{"compound": "FeIr4Ni4", "space_group": "I4/mmm, #139", "method": "PET-OMat-S (machine-learned potential)", "volume [Å3/atom]": 12.7}
{"compound": "CdGaAlSe3Te", "space_group": "P1, #1", "method": "DFT-r2SCAN", "volume [Å3/atom]": 27.8}
{"compound": "NbRuCo", "space_group": "P6_3/mmc, #194", "method": "DFT-HSE06", "volume [Å3/atom]": 13.4}
{"compound": "Mn2Co4SiGe", "space_group": "P4/mmm, #123", "method": "DFT-r2SCAN", "volume [Å3/atom]": 11.2}
{"compound": "CF5NS2", "space_group": "P-1", "observed": "volume 15.72 Å³/atom (diffraction)", "method": "HSE06+D3", "volume [Å3/atom]": 15.5}
{"compound": "CrMoO3", "space_group": "R-3c", "method": "DFT-PBEsol", "remark": "doubtful", "volume [Å3/atom]": 10.9}
{"compound": "Sr2ScAuO6", "space_group": "Fm-3m, #225", "method": "SevenNet-l3i5 (machine-learned potential)", "volume [Å3/atom]": 13.4}
{"compound": "C20H12As4S4", "space_group": "C2/c, #15", "method": "PET-MAD-S 1.6+D3(BJ) (machine-learned potential)", "volume [Å3/atom]": 13.6}
{"compound": "Sr2Ag2PSb", "space_group": "P-6m2, #187", "system": "+1.5% isotropic strain within the (10-10) plane", "method": "DFT-r2SCAN", "volume [Å3/atom]": 26.6}
{"compound": "PtIrNi2Al4", "space_group": "Pmm2, #25", "method": "DFT-r2SCAN", "volume [Å3/atom]": 12.9}
{"compound": "La2Zr2O7", "space_group": "C2/m, #12", "observed": "La2Zr2O7 (Fd-3m): volume 14.35 Å³/atom (diffraction)", "method": "DFT-r2SCAN", "volume [Å3/atom]": 18.2}
{"compound": "BaNiPdP4", "space_group": "I-4m2", "system": "-1% uniaxial strain along [100]", "method": "DFT-PBEsol", "volume [Å3/atom]": 18.2}
{"compound": "Ca3In2O6", "space_group": "I4/mmm, #139", "method": "DFT-HSE06", "volume [Å3/atom]": 14.6}
{"compound": "PdNi2In", "space_group": "P4/mmm, #123", "system": "-1% isotropic strain within the (001) plane", "method": "DFT-PBEsol", "volume [Å3/atom]": 13.5}
{"compound": "Ta5VSi4", "space_group": "P4/m, #83", "method": "optPBE-vdW", "volume [Å3/atom]": 15.6}
{"compound": "CaLaIr4As4", "space_group": "P4/mmm, #123", "method": "PET-MAD-S 1.6 (machine-learned potential)", "volume [Å3/atom]": 19.1}
{"compound": "fcc Cu", "observed": "volume 11.50 Å³/atom (diffraction)", "method": "DFT-PBEsol", "volume [Å3/atom]": 11.3}
{"compound": "TiNi2", "space_group": "Fd-3m, #227", "method": "DFT-PBEsol", "volume [Å3/atom]": 12.1}
{"compound": "Li14Mn2O9", "space_group": "P-3, #147", "system": "+3% isotropic strain within the (0001) plane", "method": "MACE-MPA-0+D3(BJ) (machine-learned potential)", "volume [Å3/atom]": 9.8}
{"compound": "K2PtI6", "space_group": "P4/mnc, #128", "observed": "volume 37.90 Å³/atom (diffraction)", "method": "PET-OMAD-S (machine-learned potential)", "volume [Å3/atom]": 36.3}
{"compound": "OsGaO4", "space_group": "P2_1/c, #14", "system": "-0.5% isotropic strain within the (100) plane", "method": "PET-MAD-S 1.6 (machine-learned potential)", "volume [Å3/atom]": 10.4}
{"compound": "AgSb2F12", "space_group": "P-1", "observed": "volume 14.65 Å³/atom (diffraction)", "method": "rVV10", "volume [Å3/atom]": 14.5}
{"compound": "4Hb-TaSe2", "system": "uniaxially strained by -2.4% along [11-20]", "observed": "unstrained TaSe2 (P63/mmc): volume 21.75 Å³/atom (diffraction)", "method": "rev-vdW-DF2", "volume [Å3/atom]": 21.4}
{"compound": "Ga8N3As4Sb", "space_group": "P3m1, #156", "method": "DFT-PBEsol", "volume [Å3/atom]": 18.9}
{"compound": "MnFe5PtCo", "space_group": "Amm2, #38", "system": "pressure: 2.5 GPa", "method": "PET-OMat-S (machine-learned potential)", "volume [Å3/atom]": 12.2}
{"compound": "F", "space_group": "C2/m, #12", "method": "PET-MAD-S 1.6+D3(BJ) (machine-learned potential)", "volume [Å3/atom]": 14.7}
{"compound": "FeGa3", "space_group": "P4_2/mnm, #136", "system": "uniaxially strained by -1.5% along [100]", "observed": "unstrained FeGa3 (P42/mnm): volume 16.12 Å³/atom (diffraction)", "method": "MACE-MPA-0+D3(BJ) (machine-learned potential)", "volume [Å3/atom]": 15.2}
{"compound": "Mg3PdGa3Sn2", "space_group": "P-62m, #189", "method": "DFT-PBEsol", "volume [Å3/atom]": 20.0}
{"compound": "Gd2CN2O2", "space_group": "P-3m1, #164", "method": "PET-OMat-S (machine-learned potential)", "volume [Å3/atom]": 14.8}
{"compound": "FrRb2NbTe4", "space_group": "I-42m, #121", "method": "SOGGA11", "volume [Å3/atom]": 60.3}
{"compound": "monoclinic CaGe2O5", "system": "pressure: 12 GPa", "observed": "CaGe2O5 (P1) at ambient pressure: volume 11.28 Å³/atom (diffraction)", "method": "DFT-r2SCAN", "volume [Å3/atom]": 10.6}
{"compound": "NbTiMoS6", "space_group": "P3m1, #156", "method": "r2SCAN+rVV10", "volume [Å3/atom]": 18.9}